First-principles data

At the r²SCAN level, AlGa₂N₃ [I4̄m2, #119] ((110) biaxial strain, ε∥ = -2.25%, ε⊥ = 0) shows a theoretical minimum direct band gap of 3.193 eV. As measured, AlGa2N3 (alloy, P63mc) has a band gap of 4.09 eV (film, photoluminescence peak).

According to GW (G₀W₀@PBEsol), Y₄CdSe₇ [Cm, #8] has a theoretical minimum direct band gap of 1.997 eV.

According to r²SCAN+D3(BJ)-ATM, scheelite lutetium orthoniobate [I4₁/a, #88] ((001) plane strained biaxially by +0.5%) has a theoretical minimum direct band gap of 4.289 eV.

According to WC, ordered Mg₀.₅Zn₀.₅O [P6̄m2, #187] has a theoretical minimum direct band gap of 1.894 eV. Experiment gives Mg0.5Zn0.5O (alloy, P63mc) a band gap of 4.5 eV (film).

At the PBEsol level, Zn₂CdBeTe₄ [Cm, #8] shows a theoretical minimum direct band gap of 1.358 eV.

According to DD-RSH-CAM, Ag₂RbH₂F [I4/mmm, #139] (fixed RbK₂H₂F cell) has a theoretical minimum direct band gap of 3.448 eV.

According to PBEsol, Al₄GaInN₆ [P3m1, #156] has a theoretical minimum direct band gap of 1.343 eV.

According to DD-r²SCANH, ordered Mg₀.₂₅Zn₀.₇₅O [P4̄3m, #215] has a theoretical minimum direct band gap of 3.855 eV. Experiment gives Mg0.25Zn0.75O (alloy, P63mc) a band gap of 3.83 eV (film, optical absorption).

According to r²SCAN, Bi₂SrO₆ [P3̄1m, #162] (under an applied pressure of 12 GPa) has a theoretical minimum direct band gap of 2.243 eV.

At the HSE06 level, Mg5ZnO6 [P-3m1] shows a theoretical minimum direct band gap of 5.375 eV.

At the PBEsol level, Sc2ZnSiO6 [R3] shows a theoretical minimum direct band gap of 3.990 eV.

According to PBEsol, Al4P2AsSb [Amm2] (+1.5% biaxial strain in the (001) plane) has a theoretical minimum direct band gap of 0.598 eV.